We ran PBEsol on Sc$_3$Zn$_2$Ga [P-3m1, No. 164] ((0001)-plane biaxial strain: +1.6%) and found that its softest optical mode frequency at q = 0 (negative if unstable) is 99.96 cm⁻¹.
We ran r2SCAN on SrSi2-type barium disilicide ((001)-plane biaxial strain: -2.4%) (remark: without LO-TO splitting) and found that its top zone-centre optical mode is 374 cm⁻¹. Experiment gives BaSi2 (orthorhombic, Pnma) a highest zone-centre phonon of 486 cm⁻¹ (film, Raman microscopy).
We ran HSE06+D3(BJ) on Bi2Te3-type indium(III) telluride (uniaxial strain ε = +4.5% along [11-20]) and found that its atomic volume is 29.3 Å^3/atom. Experimentally, unstrained In2Te3 (F-43m) has a volume of 35.18 Å³/atom (diffraction).
When SrCa5O6 [C2/m] (-1.5% biaxial strain in the (001) plane) is calculated with N12, the atomic volume is 13.7 Å^3/atom.